Calculated properties

| compound | space group | case | functional | remark | result | experimental value |
|---|---|---|---|---|---|---|
| yttrium palladium phosphide (YPdP) | P6<sub>3</sub>/mmc | +3% biaxial strain in the (0001) plane | HISS | - | computed E<sub>gap</sub> 0.00 eV | - |
| lithium silver hafnium selenide (LiAg<sub>3</sub>HfSe<sub>4</sub>) | P-43m | - | HSE | - | volume 26.8 Å³ per atom | - |
| lutetium indium selenide (LuInSe<sub>2</sub>) | Cm | - | DFT-LDA | - | computed lowest direct band-gap energy E<sub>dir</sub> 1.405 eV | - |
| Li<sub>6</sub>As<sub>2</sub>O<sub>6</sub>SeS | R3 | - | HSE | - | CBM effective mass 0.91 m0 | - |
| Ga<sub>2</sub>B<sub>3</sub>As<sub>3</sub>Sb<sub>2</sub> | Imm2 | - | r²SCAN | - | ΔH<sub>f</sub> 0.06 eV per atom | - |
| Ti<sub>3</sub>Ni<sub>3</sub>GeSi<sub>2</sub> | P-62m | on the lattice of Ti3Pd3GeSi2 | HSE | - | mean density of states in a window of roughly ±0.2 eV centred on E<sub>F</sub> 0.370 states/eV per atom | - |
| Cu | - | +1.8% shear strain between [001] and [110] | r²SCAN | - | electron-phonon coupling strength λ 0.127; mean free path l<sub>e</sub> of conduction electrons at 300 K 40.41 nm | unstrained Cu (Fm-3m): electron–phonon coupling constant = 0.13 (tunnelling) |
| Ga<sub>3</sub>NAs<sub>2</sub> | I-4m2 | +1% biaxial strain in the (001) plane | MS-PBEl | - | volume 19.0 Å³ per atom | - |
| Zn5S2SeTe2 | R3m | +0.5% uniaxial strain along [1-100] | HSE | without LO-TO splitting | highest phonon wavenumber at q = 0 (without LO–TO splitting) 325 cm⁻¹ | - |
| tantalum molybdenum vanadium carbide (Ta<sub>2</sub>Mo<sub>3</sub>VC<sub>3</sub>) | P3m1 | - | r²SCAN | - | resistivity ρ at 300 K 32.2 μΩ-cm | - |
| NiAs-type TiSe | P63/mmc | - | DFT-LDA | - | softest optical mode frequency at q = 0 (negative if unstable) 179.3 cm⁻¹ | - |
| cadmium barium phosphide (Cd<sub>2</sub>BaP<sub>2</sub>) | I4/mmm | - | MN15 | - | computed lowest direct band-gap energy E<sub>dir</sub> 1.887 eV | Cd2BaP2 (P-3m1): band gap = 1.46 eV (powder, photoluminescence) |
| Bi<sub>6</sub>S<sub>2</sub>Se<sub>2</sub>Te<sub>5</sub> | C2/m | - | r²SCAN+D3(BJ) | - | hole effective mass (harmonic mean over directions) 0.242 m0 | - |
| Heusler FeCo<sub>2</sub>Ga | - | -0.75% uniaxial strain along [111] | GGA-PBEsol | - | total magnetic moment per atom 1.25 μB per atom | unstrained FeCo2Ga (Fm-3m): saturation moment per atom = 1.26 μB |
| Y<sub>2</sub>CoSn<sub>3</sub> intermetallic | Cm | - | GGA-PBEsol | - | mean density of states in a window of roughly ±0.2 eV centred on E<sub>F</sub> 0.603 states/eV per atom; Voigt–Reuss–Hill shear modulus 35.91 GPa; Young's modulus E in the Hill approximation 93.99 GPa; unscreened plasma energy averaged over polarisation directions 2.671 eV; ρ<sub>0λ</sub> averaged over transport directions 24.16 10⁻¹⁶ Ω m²; VRH Poisson's ratio 0.309 | - |
| magnesium silver phosphide (MgAgP) | P4/nmm | - | r²SCAN | - | volume 17.6 Å³ per atom | - |
| barium iridium hydride (Ba<sub>2</sub>IrH<sub>5</sub>) | I4mm | - | HSE12s | - | computed E<sub>gap</sub> 0.68 eV | - |
| Ti<sub>2</sub>TaAl<sub>5</sub> intermetallic | Pmmm | - | HSE | - | bulk elastic modulus 129 GPa | - |
| HfV<sub>2</sub>S<sub>3</sub>Se<sub>3</sub> | P3m1 | on the lattice of HfSn2S3Se3 | rev-vdW-DF2 | - | total magnetic moment per atom 0.25 μB per atom | - |
| Cu2GaAlO4 | P-3m1 | at 8 GPa | r²SCAN | - | computed lowest direct band-gap energy E<sub>dir</sub> 2.758 eV | - |
| yttrium platinum palladium silicide (Y<sub>2</sub>Pt<sub>3</sub>PdSi<sub>2</sub>) | P3m1 | - | AM05 | - | volume 17.6 Å³ per atom | - |
| barium hafnium nitride (BaHfN<sub>2</sub>) | I-42d | - | SOGGA | - | ΔH<sub>f</sub> -1.38 eV per atom | - |
| TaMo<sub>2</sub>Pt intermetallic | Ama2 | - | EAM (force field) | - | bulk elastic modulus 245 GPa | - |
| YCu<sub>2</sub>Zn<sub>3</sub> intermetallic | P6/mmm | - | SevenNet-l3i5 (machine-learned potential) | - | volume 16.2 Å³ per atom | - |
| GaScSeTe<sub>2</sub> | R-3m | - | r²SCAN+rVV10 | without LO-TO splitting | highest phonon wavenumber at q = 0 (without LO–TO splitting) 235 cm⁻¹ | - |
| CoPb2I6 | C2/m | - | rVV10 | - | softest optical mode frequency at q = 0 (negative if unstable) 12.95 cm⁻¹ | - |
| cesium rubidium lithium selenide (CsRbLi<sub>2</sub>Se<sub>2</sub>) | P4mm | - | SG4 | - | θ<sub>D</sub> from elastic constants 196.3 K | - |
| Ni<sub>5</sub>AuSn<sub>6</sub> intermetallic | R-3 | - | PET-OMat-S (machine-learned potential) | - | volume 18.4 Å³ per atom | - |
| CuSc2CrO6 | C2/m | - | r²SCAN | - | ΔH<sub>f</sub> -2.61 eV per atom | - |
| TiSn<sub>3</sub>S<sub>3</sub>Se<sub>5</sub> | P3m1 | -0.8% uniaxial strain along [1-100] | r²SCAN+D3(BJ) | doubtful | volume 24.0 Å³ per atom | - |
| NbAlCo<sub>4</sub> intermetallic | F-43m | - | r²SCAN | - | mean density of states in a window of roughly ±0.2 eV centred on E<sub>F</sub> 1.169 states/eV per atom | - |
| LaRh2B2O | I4/mmm | +4.5% shear strain between [110] and [001] | HSE | without LO-TO splitting | highest phonon wavenumber at q = 0 (without LO–TO splitting) 637 cm⁻¹ | - |